Simulation summary

lime (CaO), -3.6% biaxial strain in the (110) plane | MACE-MPA-0 (machine-learned potential) | volume: 13.4 Å³ per atom [lab value: unstrained CaO (Fm-3m): volume 13.94 Å³/atom (298 K, diffraction)]
Br₂Cl₂NaTl (space group Cm, #8) | r2SCAN+D3(BJ) | volume: 28.1 Å³ per atom
In₂MnO₆Sn (space group R3, #146), +3% biaxial strain in the (10-10) plane | r2SCAN meta-GGA | volume: 12.8 Å³ per atom
antiperovskite Sr3SnO (space group Pm-3m) | DFT (PBEsol) | volume: 26.4 Å³ per atom
CdHgSeTe (space group P3m1, #156) | DFT (PBEsol) | volume: 31.5 Å³ per atom
H₈O₁₂P₂Zn₃ (space group P2₁/c, #14) | r2SCAN+rVV10 | volume: 8.5 Å³ per atom [lab value: H8O12P2Zn3 (Pnma): volume 9.72 Å³/atom (diffraction)]
tetragonal RhTi, +1.5% uniaxial strain along [001] | TM | volume: 14.7 Å³ per atom [lab value: unstrained RhTi (P4/mmm): volume 14.60 Å³/atom (diffraction)]
C₁₀H₈Br₂Fe (space group P2₁, #4), at 4 GPa | r2SCAN+D3(BJ) | volume: 9.5 Å³ per atom [lab value: C10H8Br2Fe (P21) at ambient pressure: volume 11.53 Å³/atom (100 K, diffraction)]
Ag₂CoCuIn₂ (space group P3m1, #156) | PET-OMat-S (machine-learned potential) | volume: 17.0 Å³ per atom
Mo₆NbTi (space group P4/mmm, #123) | MACE-MPA-0 (machine-learned potential) | volume: 16.1 Å³ per atom
wurtzite indium monoantimonide, +1.2% uniaxial strain along [0001] | HSE06 hybrid DFT (remark: doubtful: the k-mesh, or the interpolation on it, may be too coarse) | volume: 35.2 Å³ per atom [lab value: unstrained InSb (F-43m): volume 33.98 Å³/atom (diffraction)]
HgS₄SnZn₂ (space group I4̄2m, #121) | HSE06 hybrid DFT | volume: 24.4 Å³ per atom
Hg₄SeSnTe₄ (space group I4/mmm, #139) | r2SCAN meta-GGA | volume: 28.1 Å³ per atom
BaMg₄O₆Sr (space group C2/m, #12) | DFT (PBEsol) | volume: 12.2 Å³ per atom
O₄STe (space group C2/c, #15) | HSE06+D3 | volume: 20.1 Å³ per atom
Mo₂S₄SnTe₂ (space group Cm, #8) | rVV10 | volume: 24.1 Å³ per atom
HfMgPtZn (space group P4₂/mmc, #131) | DFT (PBEsol) | volume: 16.8 Å³ per atom
N₆Ta₅V₃ (space group C2/m, #12) | HSE12+SOC | volume: 10.7 Å³ per atom
C₁₀H₄N₂S₂ (space group P2₁/c, #14), +2% biaxial strain in the (010) plane | r2SCAN+D3(BJ) | volume: 12.5 Å³ per atom [lab value: unstrained C10H4N2S2 (P21/c): volume 12.86 Å³/atom (293 K, diffraction)]
Ba2HgS3 (space group Pnma) | r2SCAN meta-GGA | volume: 28.7 Å³ per atom
CoFeGeTi (space group F4̄3m, #216) | DFT-LDA | volume: 11.5 Å³ per atom
AsP₃Pd₂Sr (space group Imm2, #44), +1.6% biaxial strain in the (010) plane | r2SCAN+SOC | volume: 20.7 Å³ per atom
silver gallium ditelluride (space group Amm2, #38) | PET-MAD-S 1.6 (machine-learned potential) | volume: 31.3 Å³ per atom [lab value: AgGaTe2 (I-42d): volume 29.51 Å³/atom (diffraction)]
Y2Zn2Cu (space group C2/m) | DFT-LDA | volume: 19.2 Å³ per atom
hexagonal molybdenum monophosphide, +1% biaxial strain in the (11-20) plane | r2SCAN meta-GGA | volume: 14.6 Å³ per atom [lab value: unstrained MoP (P-6m2): volume 14.35 Å³/atom (diffraction)]
CaSn₂SrZn₂ (space group P3̄m1, #164) | DFT (PBEsol) | volume: 25.1 Å³ per atom
Al₅Rh₂Ti (space group Cm, #8) | PET-OMAD-S (machine-learned potential) | volume: 14.7 Å³ per atom
BGa₂InP₄ (space group Amm2, #38) | HSE06 hybrid DFT | volume: 19.3 Å³ per atom
IrMgSc₂ (space group P4/mmm, #123), +0.5% biaxial strain in the (110) plane | r2SCAN meta-GGA | volume: 20.6 Å³ per atom
Ni₃Ta (space group Pmmn, #59), +1% uniaxial strain along [100] | r2SCAN meta-GGA | volume: 12.1 Å³ per atom [lab value: unstrained Ni3Ta (Pmmn): volume 12.34 Å³/atom (diffraction)]
orthorhombic tungsten monophosphide, -0.75% uniaxial strain along [010] | DFT (PBEsol) | volume: 14.2 Å³ per atom [lab value: unstrained WP (Pnma): volume 14.39 Å³/atom (diffraction)]
Co₃Lu₂NiSi₄ (space group C222, #21) | DFT (PBEsol) | volume: 13.8 Å³ per atom